{"compound": "V3W5", "space_group": "Im-3m", "system": "+2.4% uniaxial strain along [111], other dimensions held", "method": "r²SCAN", "density of states within about 0.2 eV of the Fermi energy [states/eV per atom]": 0.583, "uniaxial stress σ (positive in tension) [GPa]": 8.387}
{"compound": "U2CoC2", "space_group": "I4/mmm", "method": "LDA", "density of states within about 0.2 eV of the Fermi energy [states/eV per atom]": 1.297, "elastic tensor component C11 [GPa]": 234.5, "elastic tensor component C12 [GPa]": 225.7, "elastic tensor component C13 [GPa]": 90.99, "elastic tensor component C33 [GPa]": 407.9, "elastic tensor component C44 [GPa]": -13.25}
{"compound": "V3Co2Pt", "space_group": "P4/mmm", "method": "MS-PBEl", "density of states within about 0.2 eV of the Fermi energy [states/eV per atom]": 1.045}
{"compound": "Y2NiAl4Ge2", "space_group": "I4/mmm", "system": "-1.2% biaxial strain in the (110) plane", "method": "r²SCAN", "remark": "doubtful", "density of states within about 0.2 eV of the Fermi energy [states/eV per atom]": 0.331}
{"compound": "SrWF6", "space_group": "Fm-3m", "system": "initially in the Fm-3m phase", "method": "vdW-DF-cx", "remark": "doubtful: the average over energy may be far from the value at the Fermi level itself, and can even change the other way", "density of states within about 0.2 eV of the Fermi energy [states/eV per atom]": 1.967}
{"compound": "BaAg2SbSi", "space_group": "I4mm", "system": "on the lattice of BaAg2GeSi", "method": "r2SCAN-L", "density of states within about 0.2 eV of the Fermi energy [states/eV per atom]": 0.277}
{"compound": "MoW6Al", "space_group": "P4/mmm", "method": "rSCAN", "density of states within about 0.2 eV of the Fermi energy [states/eV per atom]": 0.548}
{"compound": "Ta2WGe2", "space_group": "P4/mbm", "method": "rev-vdW-DF2", "density of states within about 0.2 eV of the Fermi energy [states/eV per atom]": 0.549}
{"compound": "CrRhAs", "space_group": "P-62m", "system": "↑↑↓", "observed": "CrRhAs (P-62m): ordered moment = 2.21 μB (for Cr, 3.5 K, neutron powder diffraction)", "method": "WC", "density of states within about 0.2 eV of the Fermi energy [states/eV per atom]": 0.700, "spin polarisation of the electronic states near the Fermi level [%]": -7.65, "maximum spin magnetic moment on a single atom [μ_B]": 3.072, "E − E(FM start) [meV per Cr atom]": -58.09}
{"compound": "Sc2Au2Cd3", "space_group": "R-3m", "system": "-2.4% biaxial strain parallel to (0001)", "method": "MS-B86bl", "density of states within about 0.2 eV of the Fermi energy [states/eV per atom]": 0.431}
{"compound": "ZnCu3S4", "space_group": "P-43m", "method": "HSE06", "density of states within about 0.2 eV of the Fermi energy [states/eV per atom]": 0.632}
{"compound": "Pt2Au3", "space_group": "I4/mmm", "method": "r²SCAN", "density of states within about 0.2 eV of the Fermi energy [states/eV per atom]": 0.472, "isotropic shear modulus μ (Hill approximation) [GPa]": 34.04, "polycrystalline Young's modulus (Hill) [GPa]": 96.52, "elastic tensor component C11 [GPa]": 258.9, "elastic tensor component C12 [GPa]": 153.8, "elastic tensor component C13 [GPa]": 177.4}
{"compound": "Pd6SbTe2", "space_group": "I4mm", "method": "LDA", "density of states within about 0.2 eV of the Fermi energy [states/eV per atom]": 0.565}
{"compound": "DyFe3B2", "space_group": "P6/mmm", "method": "PBEsol+SOC", "remark": "doubtful", "density of states within about 0.2 eV of the Fermi energy [states/eV per atom]": 1.389}
{"compound": "MoSbBi", "space_group": "C2/m", "method": "TM", "density of states within about 0.2 eV of the Fermi energy [states/eV per atom]": 0.519}
{"compound": "Sr2LiPd4Sb3", "space_group": "P-4m2", "method": "r²SCAN", "remark": "doubtful", "density of states within about 0.2 eV of the Fermi energy [states/eV per atom]": 0.378}